VB, (110) slab, thickness ≈ 8 Å, Ta substituted for the outermost V
functional: DFT (LDA)
electronic density of states near the Fermi level (within about 0.2 eV): 0.611 states/eV per atom

AuAgIn in F$\bar{4}$3m, No. 216
functional: PET-OMat-S (machine-learned potential)
formation energy: -0.10 eV/atom

HfZrTi$_{2}$O$_{8}$ in I$\bar{4}$, No. 82, neutral V$_{Ti}$ (site 2 of 2), 24-atom host supercell
functional: DFT-r2SCAN
total spin moment m$_{s}$ of the cell: 4 μB
largest single-site spin moment (m$_{max}$): 0.713 μB

HfSnS4 in P21, (100) surface, 18.6 Å film
functional: DFT-PBE
remark: doubtful: it includes the strain energy of another functional's geometry
surface energy: 0.38 J m⁻²

Cs$_{2}$TiCl$_{4}$Br$_{2}$ in Imm2, No. 44
functional: DFT-PBEsol
mean atomic volume: 30.8 Å³ per atom

SnGe in P6$_{3}$mc, No. 186, P$_{Ge}$, on 1 of 18 sublattice sites
functional: DFT-r2SCAN
remark: doubtful
substitution energy E$_{sub}$: 0.36 eV

NbMoS$_{4}$ in C2/m, No. 12, atomically thin sheet, 1 layer thick
functional: DFT (LDA)
formation energy: -1.17 eV/atom

geikielite (MgTiO3) in R-3
functional: rigid-ion Morse (force field)
mean atomic volume: 10.6 Å³ per atom
observed: volume = 10.26 Å³/atom (diffraction)